Simulation summary

| crystal | symmetry | method | formation energy [eV per atom] | lab value |
|---|---|---|---|---|
| chalcopyrite GaCuS2 | I-42d | DFT (r2SCAN) | -0.71 | - |
| rhombohedral perovskite CsGeCl3 | - | r²SCAN+rVV10 | -1.60 | - |
| barium mercury sulfide Ba2HgS5 | Pnma | hybrid DFT (HSE06) | -1.29 | - |
| K4GeP4S12 | C2/c | r²SCANh | -0.81 | - |
| YRh2 intermetallic | Fd-3m | BEEF-vdW | -0.74 | formation enthalpy = -196.2 kJ/mol (powder, direct synthesis calorimetry at 1473 K) |
| Na2Zn3(SeO3)4 | C2/c | revPBE | -1.09 | - |
| silver tungsten oxide Ag2WO4 | Pnn2 | HSE06, corrected for spin-orbit coupling | -1.25 | Ag2WO4 (phase not stated): formation enthalpy = -221.2 kcal/mol (298 K) |
| WTe2 | Pmn21 | PBE0 | -0.17 | formation enthalpy = -38 kJ/mol (single crystal, 298.15 K, fluorine combustion calorimetry) |
| CsVO3 | Pbcm | r²SCAN+rVV10 | -2.59 | - |
| NaAsS2 | P21/c | BEEF-vdW | -0.65 | - |
| Bi12SiO20 | I23 | MS2 | -1.37 | - |
| BN | F-43m | DFT-PBE | -1.17 | formation enthalpy = -266.9 kJ/mol (powder, 298.15 K, fluorine bomb calorimetry) |
| L21 GaVCo2 | - | rev-vdW-DF2 | -0.30 | formation enthalpy = -113 kJ/mol (at 298 K, by direct synthesis calorimetry) |
| alpha-spodumene (AlLiSi2O6) | - | DFT-PBEsol | -2.85 | formation enthalpy = -3053.5 kJ/mol (α-spodumene, 298.15 K) |
| β-FeSO4 | - | r²SCAN+U | -1.64 | FeSO4 (phase not stated): formation enthalpy = -928.4 kJ/mol (298 K) |
| AuGa2 | Fm-3m | hybrid DFT (HSE06) | -0.23 | - |
| long-period superstructure ε-SnCu3 | - | HSEsol | -0.07 | SnCu3 (orthorhombic Cu3Ti type, Pmmn): formation enthalpy = -32.8 kJ/mol |
| α-Li3N | - | PBE+D3 | -0.49 | formation enthalpy = -164.8 kJ/mol (hexagonal, 298 K) |
| cesium indium telluride CsInTe2 | C2/c | HSE06, corrected for spin-orbit coupling | -0.88 | - |
| tetragonal Nb5Ge3 | - | r²SCANh | -0.59 | - |
| TmAu2 | I4/mmm | HSEsol | -0.94 | - |
| pyrite-type SiP2 | Pa-3 | optB86b-vdW | -0.16 | - |
| rutile FeF2 | P42/mnm | LAK | -2.59 | formation enthalpy = -705.8 kJ/mol (rutile type, 298 K) |
| chalcopyrite ZnSnAs2 | I-42d | DFT (r2SCAN) | -0.26 | formation enthalpy = -58.6 kJ/mol, or -0.152 eV/atom |